Calculated properties

We ran PET-OMAD-S (machine-learned potential) on GaIrLi2 (F-43m, no. 216) and found that its mean atomic volume is 12.9 Å^3/atom. In the lab, GaIrLi2 (Fm-3m) shows a volume of 13.77 Å³/atom (diffraction).

When SnMg2O4 (Pbam, no. 55) is calculated with SOGGA, the highest zone-center phonon frequency of the computed cell is 678.2 cm^-1.

We ran OFR2 on GaNi2Co (P4/mmm, no. 123) (under uniaxial strain of -2% in the [001] direction) and found that its calculated band gap is 0.00 eV.

We ran WC on VTi2C3 (P-3m1, no. 164) and found that its mean atomic volume is 9.5 Å^3/atom.

We ran MACE-MPA-0 (machine-learned potential) on Mo5ZrGe2 (P-4m2, no. 115) and found that its elastic stiffness coefficient c44 is 72.17 GPa, its Poisson's ratio (Hill) is 0.329, its isotropic aggregate V_P is 6.221 km/s, its isotropic aggregate V_S is 3.142 km/s and its θ_D^el is 415.3 K.

When La4Au3Li (P4/mmm) is calculated with PET-OMat-S (machine-learned potential), the lowest ω_opt(Γ) (< 0 if imaginary) is 25.64 cm^-1.

When AlSeH (P1, no. 1) (with the lattice vectors of GaSeH) is calculated with MACE-MPA-0+D3(BJ) (machine-learned potential) (remark: doubtful), the lowest ω_opt(Γ) (< 0 if imaginary) is 50.54 cm^-1.

When Zn2Li2RbCsO4 (C222, no. 21) (under uniaxial strain of +2% in the [001] direction) is calculated with r2SCAN+D3(BJ)-ATM (remark: without LO-TO splitting), the highest phonon wavenumber at q = 0 (without LO–TO splitting) is 562 cm^-1.

We ran DFT (PBEsol) on Zn4AuAg5 (C2, no. 5) and found that its density ρ is 10.68 g/cc, its average distance from each atom to its closest neighbor is 2.691 Å, its unit-cell parameter a is 4.626 Å, its unit-cell edge length b is 14.78 Å, its cell length c is 4.606 Å and its β (conventional cell) is 99.81 deg.

We ran rVV10 on SnSb2Te4 (R-3m) (-0.5% uniaxial strain along [1-100]) and found that its mean atomic volume is 34.0 Å^3/atom. Experimentally, unstrained SnSb2Te4 (R-3m) has a volume of 31.94 Å³/atom (diffraction).

We ran DFT (PBEsol) on AuSbAs (P3m1, no. 156) (remark: doubtful) and found that its average electron speed at the Fermi level is 9.174 10⁵ m/s.

We ran DFT (r2SCAN) on K2GeBr4 (C2/m, no. 12) and found that its calculated band gap is 2.62 eV.

We ran DFT (r2SCAN) on W2NbTa (Fm-3m, no. 225) and found that its mean atomic volume is 16.8 Å^3/atom.

When Al2GaPAs2 (I-4m2, no. 119) is calculated with PBEsol on HSE06 bands + SOC, the in-plane (ab) hole mobility at 300 K is 266.6 cm2/V·s, the μ_h,c (300 K) is 204.6 cm2/V·s, the 300 K average hole mobility in the plane of the applied strain is 266.6 cm2/V·s and the hole drift mobility perpendicular to the plane of strain (T = 300 K) is 204.6 cm2/V·s.

When In5PdCa (P4/mmm, no. 123) is calculated with DFT (r2SCAN), the D(E) averaged from about 0.2 eV below to about 0.2 eV above E_F is 0.344 states/eV per atom.

When MgScTa (P3m1) is calculated with optPBE-vdW, the mean atomic volume is 21.1 Å^3/atom.

When Sn3GeS4 (Pm) is calculated with r2SCAN+rVV10, the ⟨d_NN⟩ (S site, 3-fold coordination) is 2.590 Å.

When Co4CuTa (F-43m, no. 216) is calculated with hybrid DFT (HSE06), the calculated band gap is 0.00 eV.

We ran PET-OMat-S (machine-learned potential) on TaRhPb (F-43m) and found that its enthalpy of formation is -0.06 eV/atom.

We ran PET-OMat-S (machine-learned potential) on RhFe3 (Pm-3m, no. 221) (remark: not the ground state; without LO-TO splitting) and found that its highest phonon wavenumber at q = 0 (without LO–TO splitting) is 248 cm^-1.

When BaSrInAsO6 (F-43m) is calculated with MACE-MPA-0 (machine-learned potential), the enthalpy of formation is -2.17 eV/atom.

We ran r2SCAN+SOC on IrZrBa (P4/nmm, no. 129) and found that its enthalpy of formation is -0.56 eV/atom.

We ran hybrid DFT (HSE06) on Mo2SSeTe2 (R3m, no. 160) (+1.2% (0001) biaxial strain) and found that its calculated band gap is 0.66 eV.

We ran DFT (r2SCAN) on CdMgTe2 (Pmc21, no. 26) and found that its unit-cell parameter a is 4.612 Å, its unit-cell edge length b is 7.953 Å, its cell length c is 7.532 Å, its density ρ is 4.711 g/cc, its average distance from each atom to its closest neighbor is 2.808 Å and its mean bond length at the Mg site for 4-fold coordination is 2.798 Å.